With r2SCAN+D3, we obtain for L-antimony(III) oxyfluoride (Pnma, no. 62) a V/N of 16 Å^3/atom. In experiments on it, the volume is 16.62 Å³/atom (diffraction). With r²SCAN, we obtain for Ru2Mg2Ge (I4/mmm, no. 139) a solar absorptance αs (flat surface) of 46 %, a localized surface plasmon resonance quality factor −ε1/ε2 at 633 nm of 0.00, a reflectance at 633 nm of 49 %, a luminous transmittance in daylight (10 nm film) of 26 %, a polarization-dependent reflectance difference (633 nm) of 8 points and an imaginary part of the interband dielectric function averaged over 800–2500 nm of 18.1. Calculations on Pt2NaSe3 (P63mc, no. 186) with HSE06 with spin-orbit coupling yield a HSE06 conduction-band-edge Rashba constant of 0.08 eV Å, a fraction of the CBM spin texture along a single axis (HSE06) of 100 %, a HSE06-calculated overall uniaxial share of spin polarisation at the conduction band edge of 50 %, a valence-band-edge valley splitting calculated with HSE06 of 0.000 meV and an Eg^dir − Eg (HSE06+SOC) of 0.04 eV. Calculations on Ni3Na2S4 (Fddd, no. 70) with r²SCAN yield a ρ_calc of 3.58 g/cm3, an E_hull (compound itself excluded from the hull) of 5 meV atom⁻¹ and a cohesive energy of 3.85 eV atom⁻¹.